Simulation summary

When antimony substituting for sulfur (next to 2 Ac, 1 La and 3 Rb) in Rb$_{2}$AcLaS$_{4}$ (space group No. 10) (1 in every 16 substituted) is calculated with r2SCAN, the ΔE$_{sub}$ is 3.9 eV.
We ran HSE06 on Mg5YAg6 (space group P2/m) and found that its DOS within ~0.4 eV of E$_{F}$ is 0.296 states/eV per atom.
When Pt$_{3}$Ag(11$\bar{2}$0) (space group No. 166) (8.3 Å slab) is calculated with r2SCAN, the DOS within ~0.2 eV of E$_{F}$ is 1.351 states/eV per atom.
When Al$_{2}$CS(110) (space group No. 122) (5.3 Å slab) is calculated with PBEsol, the E$_{surf}$ is 1.6 J/m².
When PdAu$_{6}$In$_{2}$(010) (space group No. 12) (8.2 Å slab) is calculated with PBEsol, the E$_{surf}$ is 1.1 J/m².
When a neutral Ga vacancy in Ca2AuGa (space group P4/mmm) (32-atom cell, from the pure elements) is calculated with revTPSS (remark: doubtful: it includes the strain energy of another functional's geometry), the defect formation energy is 1.0 eV.
We ran PBEsol on the neutral gallium vacancy (4-fold site) in ordered CaIn$_{0.5}$Ga$_{1.5}$Al$_{2}$ (space group No. 115) (40-atom host supercell, chemical potentials taken from the elemental phases) and found that its defect formation energy is 0.7 eV.
We ran vdW-DF3-opt2 on a neutral Al-on-Ag antisite (site 1 of 3) in Ba2Ag4Ga3Al (space group C222) (30-atom cell, from the pure elements) (remark: doubtful: it includes the strain energy of another functional's geometry) and found that its defect formation energy is -0.4 eV.
When Pb substituting for Sb in CeSb (space group Fm-3m) (1 in 16) is calculated with PBEsol, the DOS within ~0.4 eV of E$_{F}$ is 4.501 states/eV per atom, the DOS spin polarization near E$_{F}$ is 64.37 % and the largest local magnetic moment (spin contribution) is 0.710 μB.
When VZn$_{3}$Pt$_{5}$ (space group No. 44) is calculated with r²SCAN+rVV10, the theoretical energy gap is 0.0 eV.
We ran HSE06 on neutral antisite molybdenum on the phosphorus sublattice in CoMoP$_{2}$ (space group No. 194) (32-atom host supercell, chemical potentials taken from the elemental phases) (remark: doubtful: it includes the strain energy of another functional's geometry) and found that its defect formation energy is 3.6 eV.
We ran PBEsol on Mg$_{3}$ZrPt$_{2}$ (space group No. 26) and found that its frequency of the lowest Γ-point optical mode (negative values denote imaginary frequencies) is 43.68 cm^-1.
We ran HSE06 on NbAuAl (space group No. 187) and found that its DOS within ~0.4 eV of E$_{F}$ is 0.444 states/eV per atom.
When B$_{5}$P$_{2}$AsSb$_{2}$ (space group No. 1) is calculated with PBEsol, the formation energy is 0.0 eV per atom.
We ran N12 on Hf$_{10}$In$_{3}$Sb$_{3}$ (space group No. 189) and found that its DOS within ~0.4 eV of E$_{F}$ is 0.663 states/eV per atom.
When the (11-20) surface of YNi4ZnSn2 (space group R-3m) (8.4 Å film) is calculated with r²SCAN+rVV10, the electron work function is 4.4 eV.
We ran MACE-MPA-0 (machine-learned potential) on ordered Cd$_{0.25}$Zn$_{0.75}$Se$_{0.5}$Te$_{0.5}$(010) (space group No. 8) (10.5 Å slab) and found that its E$_{surf}$ is 0.2 J/m².
We ran PBEsol on magnesium substituting for ruthenium in orthorhombic RuB$_{2}$ (1 in every 8 substituted) and found that its DOS within ~0.4 eV of E$_{F}$ is 0.260 states/eV per atom.
When the (010) surface of Ag2CdSiSSe3 (space group Cm) (12.2 Å film) is calculated with HISS, the theoretical energy gap is 2.4 eV.
When BaPt$_{4}$Si$_{4}$(100) (space group No. 87) (16.9 Å slab) is calculated with PBEsol, the DOS within ~0.2 eV of E$_{F}$ is 0.347 states/eV per atom.
When Pt$_{7}$Pd$_{2}$(0001) (space group No. 162) (20.3 Å slab) is calculated with HSE06 (remark: doubtful: it includes the strain energy of another functional's geometry), the E$_{surf}$ is 1.5 J/m².
We ran r²SCAN+SOC on WMo$_{2}$Cr (space group No. 99) and found that its DOS within ~0.4 eV of E$_{F}$ is 0.570 states/eV per atom.
When Sr$_{2}$N$_{2}$Cl(010) (space group No. 15) (4.1 Å slab) is calculated with r²SCAN+SOC, the electron work function is 1.6 eV.
We ran HSE06 on the (100) surface of HfPt2Cu (space group I4/mmm) (5.9 Å film) (remark: doubtful: it includes the strain energy of another functional's geometry) and found that its E$_{surf}$ is 2.4 J/m².
We ran r2SCAN on Ta$_{3}$Nb$_{4}$Mn(110) (space group No. 123) (6.8 Å slab) (remark: doubtful: the cells may be in different spin or electronic states, so their differences needn't come from the stated change) and found that its electron work function is 4.6 eV.
We ran HSE06 on vanadium substituting for niobium in NbRh$_{2}$Pt (space group No. 123) (1 in every 8 substituted) and found that its DOS within ~0.4 eV of E$_{F}$ is 0.481 states/eV per atom.
When LaNi$_{4}$Ge$_{2}$(101) (space group No. 140) (13.1 Å slab) is calculated with optPBE-vdW, the DOS within ~0.2 eV of E$_{F}$ is 0.697 states/eV per atom.
We ran HISS on La3Mn2N5 (space group Immm) (remark: not the ground state) and found that its theoretical energy gap is 0.0 eV.
When K2CuNbS4 (space group Fddd) is calculated with PET-MAD-S 1.6 (machine-learned potential), the mean atomic volume is 26 Å^3/atom. As measured, it has a volume of 26.50 Å³/atom (diffraction).
We ran MACE-MPA-0 (machine-learned potential) on Ti$_{6}$Ga$_{2}$O(111) (space group No. 225) (4.6 Å slab) and found that its E$_{surf}$ is 2.0 J/m².
When the (100) surface of Ag3Cu4 (space group I4/mmm) (5.7 Å film) is calculated with LDA (remark: doubtful: it includes the strain energy of another functional's geometry), the E$_{surf}$ is 1.9 J/m².
We ran HSE06 on Cu$_{2}$ZnSiSe$_{4}$ (space group No. 121) and found that its theoretical widest DOS gap near the Fermi level E$_{F}$ is 1.595 eV and its theoretical HOMO-LUMO energy gap ΔE$_{HL}$ is 1.595 eV. In the lab, Cu2ZnSiSe4 (wurtz-stannite, Pmn21) shows a band gap of 2.2 eV (300 K, indirect).